DFT results

monoclinic MgGe₂O₅ (space group C2/c, #15) by r2SCAN meta-GGA -> formation enthalpy -2.06 eV per atom
orthorhombic ordered ZnTe₀.₈S₀.₂ (space group Imm2, #44) by r2SCAN+rVV10 -> formation enthalpy -0.59 eV per atom
Zn2Si2SbAs3 (space group C2) by r2SCAN meta-GGA -> formation enthalpy -0.20 eV per atom
orthorhombic Mg₂BN₂Cl (space group Pbca, #61) by r2SCAN meta-GGA -> formation enthalpy -1.38 eV per atom
LaPtSbO6 (space group P312) by r2SCAN meta-GGA -> formation enthalpy -1.96 eV per atom
SnSe2 (space group Fd-3m) by r2SCAN+rVV10 -> formation enthalpy -0.44 eV per atom; vs lab value: SnSe2 (P-3m1): formation enthalpy = -0.4308 eV/atom (298 K)
triclinic V₂Si₄O₁₁ (space group P1̄, #2) by r2SCAN+U -> formation enthalpy -2.86 eV per atom
Ca4InO5 (space group I4/m) by r2SCAN meta-GGA -> formation enthalpy -2.77 eV per atom
Sr3Be2O5 (space group P21/c) by r2SCAN meta-GGA -> formation enthalpy -2.98 eV per atom
monoclinic Sr₂Cu₂ZrSe₅ (space group C2/m, #12) by r2SCAN meta-GGA -> formation enthalpy -1.48 eV per atom
tetragonal Ba₄Bi₃O₁₀ (space group I4/mmm, #139) by r2SCAN meta-GGA -> formation enthalpy -2.08 eV per atom
monoclinic YAgW₂O₈ (space group C2/m, #12) by r2SCAN meta-GGA -> formation enthalpy -2.47 eV per atom
triclinic Ba₃Nb₂O₂(PO₄)₄ (space group P1̄, #2) by r2SCAN meta-GGA -> formation enthalpy -2.92 eV per atom
Ag3Bi3SnS8 (space group R-3m) by r2SCAN meta-GGA -> formation enthalpy -0.35 eV per atom
ZrTiS4 (space group P2/m) by r2SCAN+rVV10 -> formation enthalpy -1.63 eV per atom
KAuSe2 (space group P4/mbm) by r2SCAN+rVV10 -> formation enthalpy -0.68 eV per atom
La2MnTiS6 (space group P21/c) by r2SCAN meta-GGA -> formation enthalpy -1.95 eV per atom
hexagonal ZnWN₂ (space group P6₃/mmc, #194) by r2SCAN meta-GGA -> formation enthalpy -0.41 eV per atom
trigonal SrMnIrO₆ (space group P312, #149) by r2SCAN+U -> formation enthalpy -1.81 eV per atom
monoclinic NbSe₃ (space group P2₁/m, #11) by r2SCAN+rVV10 -> formation enthalpy -0.80 eV per atom
orthorhombic Ag₂Se (space group Pnma, #62) by r2SCAN meta-GGA -> formation enthalpy -0.12 eV per atom; vs lab value: Ag2Se (P212121): formation enthalpy = -42.8 kJ/mol (at 298 K, by solid-state galvanic cell measurements)
rhombohedral GaVF₆ (space group R3̄, #148) by r2SCAN+U -> formation enthalpy -3.06 eV per atom
α-Cu(NO₃)₂ by r2SCAN meta-GGA -> formation enthalpy -0.37 eV per atom; vs lab value: Cu(NO3)2 (phase not stated): formation enthalpy = -302.9 kJ/mol, or -0.3488 eV/atom (298 K)
orthorhombic K₂CuNbSe₄ (space group Fddd, #70) by r2SCAN+rVV10 -> formation enthalpy -1.09 eV per atom
orthorhombic VO (space group Pmmn, #59) by r2SCAN+U -> formation enthalpy -2.12 eV per atom; vs lab value: VO (cubic, Fm-3m): formation enthalpy = -432 kJ/mol
TiCrP (space group P-62m) by r2SCAN meta-GGA -> formation enthalpy -0.94 eV per atom
PbPdO2 (space group Imma) by r2SCAN meta-GGA -> formation enthalpy -0.93 eV per atom
triclinic Ba₃(PSe₄)(PO₄) (space group P1̄, #2) by r2SCAN meta-GGA -> formation enthalpy -2.23 eV per atom
γ-P₃N₅ (space group Imm2, #44) by r2SCAN meta-GGA -> formation enthalpy -0.33 eV per atom; vs lab value: P3N5 (phase not stated): formation enthalpy = -71.4 kcal/mol (298 K)
tetragonal CdBeS₂ (space group I4̄2d, #122) by r2SCAN meta-GGA -> formation enthalpy -0.98 eV per atom
HgCd3Se4 (space group P-43m) by r2SCAN+rVV10 -> formation enthalpy -0.60 eV per atom
triclinic BaGeB₂S₆ (space group P1, #1) by r2SCAN meta-GGA -> formation enthalpy -0.93 eV per atom